Formula; Space group; observed; Method; Calculated band gap Eg [eV]
orthorhombic sodium copper hafnium selenide (NaCuHfSe3); Pnma; NaCuHfSe3 (P21/m): band gap 1.3 eV (powder, diffuse reflectance); HSE06; 1.13
monoclinic bismuth disulfide (BiS2); C2/m; optical gap 1.1 eV (at an unstated temperature, by UV-Vis-NIR spectroscopy); rev-vdW-DF2; 0.99
Pb2MoO5; C2/m; band gap 4.25 eV (single crystal, optical absorption edge); HSE06; 3.61
monoclinic lithium tantalum tungsten oxide (Li32Ta31WO64); Cm; -; HSE06; 1.76
Bi6MoO12; R-3; -; G0W0 with spin-orbit coupling; 2.67
orthorhombic Ag2CuPS4; Pmn2_1; -; HSE06; 2.22
monoclinic CdAu2GeTe2Se2; C2; -; HSE06; 1.76
BiO2; C2/c; optical gap 2.0 eV (monoclinic, powder, UV-Vis diffuse reflectance); HSEsol; 2.57
orthorhombic lithium orthozirconate (Li4ZrO4); Cmcm; -; HSE06; 6.15
tetragonal thallium aluminum telluride (TlAlTe2); I4/mcm; -; r²SCAN+rVV10; 0.88
cubic zirconium titanium nitride (ZrTi2N4); Fd-3m; -; HSE06; 1.15
Ca2MgSi2O7; P-421m; optical gap 7.0 eV (roughly, between 10 K and room temperature, from the excitation spectra of Eu²⁺); GW (G0W0 from r²SCAN); 7.75